* Na3AsSe4 (P-42_1c), biaxially strained by +1.5% in the (001) plane: PBEsol computed min. direct gap 0.404 eV
* Ti3Co2NiSi3 (Amm2): r2SCAN density of states N(E) averaged over approximately EF ± 0.2 eV 0.669 states/eV per atom
* Hf2TiSe3Te3, 2D sheet, strained +1% along both in-plane axes: PET-OMAD-S (machine-learned potential) strain energy 1.444 meV per atom, mean in-plane 2D stress (positive = tensile) 0.571 N/m
* B2 rubidium chloride, biaxially strained by -1% in the (110) plane: PBEsol (remark: without LO-TO splitting) highest-frequency Γ mode without LO–TO splitting 112 cm^-1 [measured: RbCl (Fm-3m): highest zone-centre phonon = 118 cm⁻¹ (film, far-infrared transmission)]
* CuZnInSb2 (Pmmm), at 3 GPa: PET-OMat-S (machine-learned potential) V/N 22.4 Å³ per atom
* copper chromium disulfide (CuCrS2) (R3m): r2SCAN highest spin magnetic moment among all atomic sites 2.826 μ_B [measured: ordered moment = 2.37 μB (for Cr, by neutron diffraction)]
* potassium trifluorochromate(II) (KCrF3) (Pm-3m), at 2 GPa: SevenNet-0 (machine-learned potential) V/N 14.6 Å³ per atom [measured: KCrF3 (I4/mcm) at ambient pressure: volume = 14.69 Å³/atom (diffraction)]
* TiS (P63/mmc), +0.75% biaxial strain in the (0001) plane: r2SCAN (remark: without LO-TO splitting) highest-frequency Γ mode without LO–TO splitting 345 cm^-1
* GaYBN3 (P3m1): PET-OMAD-S (machine-learned potential) formation energy per atom -0.52 eV atom⁻¹
* Sr2SnNbO6 (P4/mmm): PBE volumetric mass density 5.761 g/cc, ⟨dNN⟩ 2.207 Å, a-axis lattice constant 4.102 Å, lattice parameter c 8.273 Å, ⟨dNN⟩ (Sn site, 6-fold coordination) 2.077 Å
* CaSrZr2O6 (P4/mmm): rigid-ion Morse (force field) elastic stiffness coefficient c44 65.51 GPa, polycrystalline Poisson's ratio ν (Hill average) 0.272, polycrystalline longitudinal sound velocity 8.148 km s⁻¹, speed of sound (shear waves, polycrystal) 4.558 km s⁻¹, Debye temperature (elastic) 623.8 K
* SnGeO4 (Cmmm), (001) plane strained biaxially by +1%, remaining dimensions unchanged: PBE0@PBE computed min. direct gap 3.266 eV
* InGaSb2 (P3m1): PBE V/N 33.3 Å³ per atom
* W3MoO12 (Pmm2), [001] axis strained by +3%, remaining dimensions unchanged: PBEsol ⟨dNN⟩ 1.824 Å, shortest bond length from Mo to its first coordination sphere 1.712 Å, d_max from Mo to its first coordination shell 1.897 Å
* Ca2HfZrO6 (P4/mmm): HSE06@PBE computed bandgap 5.26 eV
* CuZn2O3 (P3m1): revPBE+D3 magnetic moment per atom 0.01 Bohr magnetons per atom